Simulation summary

Compound  Space group  System  Functional  Remark  Result  observed
TiTa₂V₅C₄  P3m1  -3% (0001) biaxial strain  GGA-PBEsol  -  volume 11.1 Å³ per atom  -
PdRuNi₂Ge₂Si₂  Pm  P = 10 GPa  GGA-PBE  -  volume 13.2 Å³ per atom  -
gray antimony (Sb)  -  [1-100] axis strained uniaxially by -2.25%  DFT-LDA  -  volume 28.7 Å³ per atom  unstrained Sb (R-3m): volume 30.20 Å³/atom (diffraction)
antiperovskite Co₃AlC  -  using the Co₃ZnC cell parameters  GGA-PBE  doubtful  density of states within about 0.2 eV of the Fermi level 0.547 states/eV per atom  -
cubic lanthanum scandate  -  -  GGA-PBEsol  -  density 5.929 g/cm³; mean distance to the nearest neighbour 2.176 Å; lattice constant a 4.019 Å; mean distance from the Sc site to its 6 nearest neighbours 2.010 Å  LaScO3 (perovskite, Pnma): density 5.786 g/cm³ (from unit-cell volume)
Nb2C  P-3m1  +0.5% biaxial strain in the (0001) plane  r2SCAN meta-GGA  -  density of states within about 0.2 eV of the Fermi level 0.339 states/eV per atom; energy relative to the unstrained cell 1.119 meV/atom; mean in-plane stress, positive in tension 2.519 GPa  -
Li2InGaO4  P2/m  -  GGA-PBEsol  doubtful  hole mass (harmonic mean over directions) 1.218 m_e  -
tetragonal zirconia  -  -  GW (G0W0@PBEsol)  -  theoretical band gap 5.61 eV  band gap 5.8 eV (tetragonal)